| formula | space group | case | theory | mean atomic volume [Å³/atom] | experiment |
|---|---|---|---|---|---|
| BiOF | R-3m, rhombohedral | - | r2SCAN+D3(BJ) | 15 | BiOF (P4/nmm): volume = 14.57 Å³/atom (diffraction) |
| Fe5Ni4Si3 (iron nickel silicide) | Imm2, orthorhombic | ordered Imm2 structure with 50% unlike-atom pairs | SevenNet-0 (machine-learned potential) | 11 | - |
| wolframite-type MgWO4 | P2/c | -0.5% biaxial strain in the (001) plane | HSE06 hybrid DFT | 11 | unstrained MgWO4 (P2/c): volume = 10.98 Å³/atom (diffraction) |
| Mg2Zn3Se3Te2 | R3m, rhombohedral | - | SevenNet-0 (machine-learned potential) | 27 | - |
| TiW3CN3 | P3m1 | - | DFT (PBEsol) | 10 | - |
| intermetallic UCoGa5 | P4/mmm, tetragonal | - | PET-OMat-S (machine-learned potential) | 17 | volume = 17.24 Å³/atom (diffraction) |
| Zr4PdPt3Ge4 (zirconium palladium platinum germanide) | Pm, monoclinic | - | r2SCAN meta-GGA | 17 | - |
| intermetallic Pd6NiBi | P4/mmm, tetragonal | uniaxial strain ε = +2% along [001] | PET-OMat-S (machine-learned potential) | 16 | - |
| intermetallic MoMn2Al5 | I4/mmm, tetragonal | uniaxial strain ε = -3% along [100] | DFT (PBEsol) | 14 | - |
| TiZr3S4Se4 | P3m1, trigonal | - | r2SCAN+D3(BJ) | 23 | - |
| intermetallic Mg2Sc2Li | I4/mmm, tetragonal | ε_biax = +3% in the (100) plane | DFT (PBEsol) | 22 | - |
| Sn5Zn2Se3Te4 | Imm2, orthorhombic | - | DFT (PBEsol) | 27 | - |
| SnSi4O9 | C2, monoclinic | - | SCAN+rVV10 | 11 | - |
| C4H6N4O3S2 | P-1, triclinic | P = 6 GPa | r2SCAN+D3(BJ) | 9 | C4H6N4O3S2 (P-1) at ambient pressure: volume = 10.81 Å³/atom (100 K, diffraction) |
| intermetallic Sc5Cu4Al | P4/mmm, tetragonal | uniaxial strain ε = +4.5% along [100] | PET-OMat-S (machine-learned potential) | 18 | - |
| NiPtO4 (nickel platinum oxide) | P-3m1, trigonal | uniaxial strain ε = -3% along [0001] | rVV10 | 11 | - |